First-principles data

Sc2AlGa3N6 (P2/m) was studied in PET-OMat-S (machine-learned potential), where its Voigt–Reuss–Hill shear modulus equals 109.2 GPa, its modulus of elasticity (Hill average) equals 275.3 GPa, its ν_VRH equals 0.261, its aggregate compressional wave velocity VP equals 7.797 km/s, its transverse sound velocity vt of the polycrystalline aggregate equals 4.437 km/s and its θD from elastic constants equals 676.4 K. Within PBE+D3(BJ), PtSSe (P63mc) is found to have a ρ_calc of 8.618 g cm⁻³ and an average nearest-neighbor distance ⟨dNN⟩ of 2.445 Å. Within rev-vdW-DF2, BaLaC12 (P4/mmm) is found to have a DOS within ~0.4 eV of EF of 0.664 states/eV per atom. η-AuSn4 (Ccce) was studied in PBE, where its cell volume per atom equals 26 Å^3/atom. Experiment gives AuSn4 (Aea2) a volume of 24.84 Å³/atom (diffraction). Within PBE+D3(BJ), ordered In0.75Ga0.25Se0.5S0.5 (R3m) is found to have a cell volume per atom of 26 Å^3/atom. Within r2SCAN, NbZn2 (Fd-3m) is found to have a ΔHf of -0.2 eV atom⁻¹. ZrMoPd6 (Pmm2) was studied in LAK, where its DOS within ~0.2 eV of EF equals 0.628 states/eV per atom. Within LDA, SnHgSeTe (R3m) is found to have a ⟨vF⟩ of 2.612 10⁵ m/s. Within r2SCAN+rVV10, AlAsNP (P3m1) is found to have a calculated electronic band gap of 0.8 eV. Cu2Ti3TeP6O24 (R3) (+3% biaxial strain in the (0001) plane) was studied in PBEsol, where its energy relative to the unstrained structure equals 13.88 meV atom⁻¹ and its mean in-plane normal stress in the tension-positive convention equals 5.837 GPa. Within PBE, InAl3AsSb3 (R3m) is found to have a cell volume per atom of 30 Å^3/atom. Within PBEsol, NdOI (P4/nmm) is found to have a cell volume per atom of 24 Å^3/atom.